First-principles data

| Compound | Space group | Case | Theory | Remark | Result | measured |
|---|---|---|---|---|---|---|
| CaTaGe(101) surface | P4/nmm | 10.8 Å thick | PET-OMat-S (machine-learned potential) | - | surface energy γ 1.45 J/m² | - |
| SrPt4Ga2Al | R-3m | - | HSE06 | - | near-Fermi-level density of states (DOS, window half-width ≈ 0.4 eV) 0.311 states/eV per atom | - |
| V5S8 | C2/m | - | r²SCAN+D3(BJ) | - | highest spin moment of any atom 1.933 μB | ordered moment 1.5 μB (for V, neutron diffraction) |
| RbSr2BiO5(100) surface | Immm | 8.5 Å thick | HISS+SOC | - | electron affinity χ 2.21 eV | - |
| WCr2(10-10) surface | P6_3/mmc | 12.4 Å thick | r2SCAN | - | calculated band gap 0.00 eV | - |
| SrGe2O5 | C2/c | Rb substituting for Sr, 1 in 4 | GW (G0W0 from r²SCAN) | - | calculated width of the largest electronic gap close to E_F 2.513 eV; calculated gap between the highest occupied and lowest unoccupied levels 1.927 eV | - |
| TiBr2 | C2/m | - | r²SCAN+D3(BJ) | - | calculated E_g (direct) 0.302 eV | - |
| CsCl-type RhIn | Pm-3m | Si substituting for In, 6.25% Si | SCAN+rVV10 | - | near-Fermi-level density of states (DOS, window half-width ≈ 0.4 eV) 0.517 states/eV per atom | - |
| K2Li2SSe | P4mm | neutral S_Se, vs. pure elements, 24 atoms/cell | PET-OMat-S+D3(BJ) (machine-learned potential) | - | defect formation energy -0.30 eV | - |
| Ir3Co(11-20) surface | P-6m2 | 6.7 Å thick | r2SCAN | doubtful | vacuum work function 4.74 eV | - |
| U2Co2Sn | P4/mbm | - | PBEsol | - | near-Fermi-level density of states (DOS, window half-width ≈ 0.4 eV) 2.039 states/eV per atom; near-E_F spin polarization 36.52 %; highest spin moment of any atom 0.652 μB | - |
| CsCl-type RuAl | - | Mo_Al, on 1 of 16 sublattice sites | PBEsol | - | substitution energy E_sub 0.58 eV | - |
| Al6BP7 | R3m | Se_P (site 4 of 7), on 1 of 21 sublattice sites | BEEF-vdW | doubtful: it includes the strain energy of another functional's geometry | substitution energy E_sub 0.91 eV | - |
| Ti4N2PSb | P-6m2 | neutral V_Sb, cell size N_atoms = 32 | HSE06 | - | near-Fermi-level density of states (DOS, window half-width ≈ 0.4 eV) 0.401 states/eV per atom | - |
| Cd4Se3Te | Pm | As substituting for Se (site 3 of 3), 1 in 12 | MACE-MPA-0 (machine-learned potential) | - | substitution energy E_sub 1.20 eV | - |
| Si2GeSn | I2_12_12_1 | Ga_Si (next to 2 Ge and 2 Si), on 1 of 16 sublattice sites | LDA | doubtful: it includes the strain energy of another functional's geometry | substitution energy E_sub 0.07 eV | - |
| RaMnN3 | Cmcm | neutral Mn_i, vs. pure elements, 30 atoms/cell | r2SCAN | doubtful: it includes the strain energy of another functional's geometry | defect formation energy 3.10 eV | - |
| Mn2Co2Ni5 | C2/m | - | PBEsol | doubtful: two programs disagree under PBEsol | imaginary refractive index (589 nm) 4.678 | - |
| double perovskite Ba2CdWO6 | Fm-3m | Li_Cd, on 1 of 4 sublattice sites | LDA | doubtful: the moment doesn't fit the electron count, so bands are partly filled on this k-mesh | cell spin magnetic moment 0.820 μB; highest spin moment of any atom 0.031 μB | - |
| AgGaTe2 | R3m | - | r2SCAN | - | calculated band gap 0.00 eV | AgGaTe2 (chalcopyrite, I-42d): band gap 1.32 eV (300 K) |
| Co4Ni | - | thin film exposing the (110) face, parent-cubic {210} orientation, thickness of about 8 Å, with replacement of the outermost cobalt by ruthenium | r2SCAN | - | vacuum work function 4.25 eV | - |
| Cu2GaAlTe4 | I-4 | Hg substituting for Ga, 1 in 4 | HSE06 | - | calculated width of the largest electronic gap close to E_F 1.308 eV; calculated gap between the highest occupied and lowest unoccupied levels 0.000 eV | Cu2GaAlTe4 (alloy, I-42d): band gap 1.42 eV (nanostructure) |
| Ge5Si | P2_1 | Sn_Ge (site 2 of 5), on 1 of 20 sublattice sites | r2SCAN | - | substitution energy E_sub 0.41 eV | - |
| Sr2AuZn4Ge3 | C222 | La_Sr, on 1 of 6 sublattice sites | OFR2 | - | near-Fermi-level density of states (DOS, window half-width ≈ 0.4 eV) 0.309 states/eV per atom | - |